hybrid DFT (HSE06) predicts that La substituting for Ca (6-fold site) in Ca3AsSb (space group Pmm2) (under -1% of biaxial strain in the (001) plane (on the ordered crystal's own axes), 5.56% La) has a computed largest energy gap near the Fermi level of 0.844 eV, a computed HOMO-LUMO energy gap ΔEHL of 0.178 eV, a total spin magnetic moment of the cell of 1 μ_B and a maximum atom-resolved spin moment of 0.052 μ_B.
DFT (LDA) predicts that CoCO3 (space group R-3c) (remark: not the ground state; doubtful) has a computed largest energy gap near the Fermi level of 0.849 eV.
HSE06@PBE gives neutral C on the Si site in 3C-SiC (54 atoms per supercell) a computed largest energy gap near the Fermi level of 2.247 eV and a computed HOMO-LUMO energy gap ΔEHL of 2.247 eV. In the lab, undoped SiC (3C, F-43m) shows a band gap of 2.42 eV (indirect, cryogenic temperature).
hybrid DFT (HSE06) gives a nanosheet of Hf2ZrS3Se3 a computed largest energy gap near the Fermi level of 1.406 eV and a computed HOMO-LUMO energy gap ΔEHL of 1.406 eV.
DFT (r2SCAN) predicts that a neutral Te-on-Se antisite (site 1 of 3) in Hg2Mg4Se3Te3 (space group P3m1) (48-atom cell) has a computed largest energy gap near the Fermi level of 0.207 eV and a computed HOMO-LUMO energy gap ΔEHL of 0.207 eV.
HSE06@PBE predicts that neutral Si on the N site in willemite-II Si3N4 (space group I-43d) (28 atoms per supercell) has a computed largest energy gap near the Fermi level of 2.051 eV, a computed HOMO-LUMO energy gap ΔEHL of 1.224 eV, a total spin magnetic moment of the cell of 1 μ_B and a maximum atom-resolved spin moment of 0.233 μ_B. Measurements on undoped Si3N4 (amorphous) find a band gap of 5.0 eV (298 K).
HSE06@PBE gives a nanosheet of MoSSe a computed largest energy gap near the Fermi level of 2.060 eV and a computed HOMO-LUMO energy gap ΔEHL of 2.060 eV.
DFT (r2SCAN) predicts that Li2ZrTeO6 (space group R3) has a computed largest energy gap near the Fermi level of 3.745 eV and a computed HOMO-LUMO energy gap ΔEHL of 3.745 eV. In experiments on it, the band gap is 4.08 eV.